Task: estimate the PBEsol result for moganite (SiO2) in C2/c, No. 15 (+1.5% shear, axes [010] and [001]).
Answer: electron band mass 0.50 m_e
When SiO2 (amorphous) is measured, the electron mass is 0.5 m_e (film, tunnelling effective mass, thermally grown thin oxide, Fowler-Nordheim tunnelling).

Task: estimate the HSE06 result for orthorhombic Ni2Se in Cmcm, No. 63 (-1% uniaxial strain parallel to [001]).
Answer: calculated bandgap energy 0.00 eV

Q: What does PET-MAD-S 1.6 (machine-learned potential) give for tetragonal Ta5Ga3 in I4/mcm, No. 140 ((110) biaxial strain, ε∥ = +1.6%, ε⊥ = 0)?
A: The E_strained − E_unstrained is 10.18 meV atom⁻¹ and the half-trace of the in-plane stress tensor (compression negative) is 6.001 GPa.

Q: What does r²SCAN give for tetragonal CoPt2Zn in P4mm, No. 99?
A: The density of states within about 0.2 eV of the Fermi energy is 0.443 states/eV per atom, the mean Fermi speed is 5.800 10⁵ m/s, the DOS spin polarization near EF is -22.28 %, the highest spin moment of any atom is 1.957 μ_B and the orbital contribution to the magnetic moment of the most magnetic element is 0.078 μ_B.

Task: estimate the PET-OMAD-S (machine-learned potential) result for orthorhombic MgAg2SnS4 in I222, No. 23 (remark: without LO-TO splitting).
Answer: top zone-centre optical mode 370 cm^-1

Task: estimate the r²SCAN result for orthorhombic Pd3S in Cmcm, No. 63 ((010) biaxial strain, ε = +1%).
Answer: atomic volume 15.9 A^3/atom

Task: estimate the PBEsol result for Ba5Mg in Cmmm (remark: without LO-TO splitting).
Answer: top zone-centre optical mode 134 cm^-1

Q: What does WC give for AgVS2 in P63/mmc?
A: The density of states within about 0.2 eV of the Fermi energy is 0.474 states/eV per atom.

Task: estimate the r²SCAN result for trigonal MoMnGaC in P-3m1, No. 164.
Answer: atomic volume 12.3 A^3/atom

Q: What does PBEsol give for Ce2NiRh5B2 in I4/mmm?
A: The atomic volume is 14.3 A^3/atom.

Q: What does HSE06 give for tetragonal GeSc2Te4 in I-4, No. 82 (fixed GeIn2Te4 cell)?
A: The calculated lowest direct band-gap energy E_dir is 1.480 eV and the direction-averaged hole mass mh (harmonic mean) is 0.697 m_e.

Q: What does MACE-MPA-0 (machine-learned potential) give for trigonal Ca2Au2AsSb in P3m1, No. 156 ((0001) biaxial strain, ε = +1%)?
A: The atomic volume is 24.3 A^3/atom.

Q: What does MS1 give for trigonal LaHfSbO6 in P312, No. 149?
A: The atomic volume is 14.5 A^3/atom.

Task: estimate the HSE06 result for trigonal NaAgBaFeV2O8 in P3m1, No. 156 ((0001) biaxial strain, ε = -1%) (remark: doubtful: a missing or small moment may come from starting with too little spin, or none).
Answer: calculated bandgap energy 2.93 eV

Q: What does PBEsol give for monoclinic In2O3 in C2/m, No. 12 ((001) biaxial strain, ε = -3%)?
A: The atomic volume is 11.9 A^3/atom.
Experimentally, unstrained In2O3 (R-3c) has a volume of 12.61 Å³/atom (diffraction).

Q: What does rev-vdW-DF2 give for Sc2SeTe2 in R3m (-2.4% biaxial strain in the (0001) plane)?
A: The E_strained − E_unstrained is 9.745 meV atom⁻¹ and the half-trace of the in-plane stress tensor (compression negative) is -2.167 GPa.